HSE run on TiSn2S6, sheet, +2.25% biaxial strain in its plane finished: computed smallest direct gap = 1.851 eV
rev-vdW-DF2 run on CaSnCl4 [P4/nmm], at p = 3 GPa finished: hole mass (harmonic mean over directions) = 1.293 m_e
r²SCAN run on Hf6CN5 [P-3m1], uniaxially strained by -0.5% along [1-100] finished: lattice constant a = 3.198 Å, lattice constant c = 15.69 Å, density = 13.73 g/cm³, mean distance to the nearest neighbour = 2.251 Å, shortest distance from Hf to its first shell of neighbours = 2.243 Å, longest distance from Hf to its first shell of neighbours = 2.310 Å
HSE run on LaBi2FeO6 [R3], at p = 20 GPa finished: net moment = 0.50 μB per atom
AM05 run on B20 NiSi [P213], -1.5% uniaxial strain along [110] finished: volume = 11.0 Å³ per atom [observed: unstrained NiSi (Pnma): volume 12.09 Å³/atom (diffraction)]
bond-order (force field) run on zincblende CdTe finished: shear modulus (Hill average) = 15.75 GPa, Young's modulus (Hill average) = 41.38 GPa, elastic constant C11 = 51.97 GPa, elastic constant C12 = 29.48 GPa, elastic constant C44 = 19.74 GPa, Poisson's ratio (Hill average) = 0.314 [observed: shear modulus 13.9 GPa (polycrystal), Young's modulus 38 GPa (polycrystal, 298 K), C11 53.5 GPa (300 K), C12 37.4 GPa (zinc blende, 298 K), C44 19.9 GPa (cubic, single crystal), Poisson's ratio 0.4]
AM05 run on WSiC2 [P63mc] (remark: without LO-TO splitting) finished: top optical phonon = 796 cm⁻¹
r²SCAN run on InGaNAs [P3m1], uniaxially strained by +2.4% along [0001] finished: computed band gap = 0.00 eV
GGA-PBE run on Pb2HfNbO6 [P4/mmm] finished: energy of formation = -2.26 eV per atom
revPBE+D3(BJ) run on gamma-Si3N4 (remark: doubtful: it includes the strain energy of another functional's geometry) finished: energy relative to the P63/m structure = 30.82 meV/atom
GGA-PBEsol run on NbTa3Si4 [Pmmm], at p = 10 GPa finished: density of states within about 0.2 eV of the Fermi level = 0.398 states/eV per atom
GGA-PBE run on ScMn5Sn2C2 [I4/mmm], under biaxial strain of +0.75% in the (110) plane finished: spin polarisation near the Fermi level = -35.02 %, largest spin moment on one atom = 2.801 μB, energy relative to the unstrained cell = 0.610 meV/atom, mean in-plane stress, positive in tension = 0.979 GPa